Compound, Symmetry, Functional, Remark, Result, observed
CaIr2Al2, P4/nmm, PBE, -, enthalpy of formation -0.7 eV/atom, -
Ba(OH)2, C2, r²SCAN+rVV10, -, V/N 13 A^3/atom, "Ba(OH)2 (P21/c): volume = 12.35 Å³/atom (10 K, diffraction)"
"annealed (680 °C, 480 s) Ge stack of 100 nm with P at 1×10²⁰ per cm³ atop a substrate with Ga at 1×10¹⁷ per cm³", -, "r²SCAN solubilities by mass action, with pair-diffusion equations", -, electrically active impurity concentration at the surface 4.13 10¹⁹ cm⁻³, -
Ga2Ti2V2N3, P-3m1, r2SCAN, the magnetic order is undecided, largest local moment 0.33 μ_B; magnetic polarization J 0.00 T; modulus of the electron spin polarization P(EF) 0.0 %; energy by which FM order is favored over the best competing order -2 meV per magnetic atom, -
four-coordinate vacancy with Sc and Y neighbors in HfO2 (Δμ(O) = −4.15 eV), -, "VASP (PBEsol, Makov-Payne)", Fermi level 2 eV below the conduction edge, ΔEf 2.79 eV, -
ScAg2In, Fm-3m, PBE, -, crystallographic density Dx 7.93 g/cm³; decomposition energy (negative if stable) -47 meV/atom; atomisation energy per atom 3.19 eV/atom; DOS at EF 0.42 per eV per atom, -
Co2Ni2As3Te2, R3m, r2SCAN, -, net magnetization 0.0 μB per atom, -
ZrN (B1) at N richness 0.42, -, PBE surface energies in the Wulff construction, -, area fraction of {100} facets 93.2 %, -
hexagonal WC, P-6m2, r2SCAN, -, enthalpy of formation -0.2 eV/atom, "formation enthalpy = -9.67 kcal/mol, or -0.21 eV/atom (α, 298.15 K)"
"InSe: monolayer InSe with 3 O and 1 Se added, structure 9dacbf", -, our DFT code (PBEsol), -, energy referenced to the starting point -5.39 eV, -
PbBi2S4, R-3m, r²SCAN+rVV10, -, V/N 26 A^3/atom, PbBi2S4 (Pnma): volume = 25.19 Å³/atom (diffraction)
ThCr2Si2-type KNi2Se2, I4/mmm, PBE, -, net magnetization 0.0 μB per atom, -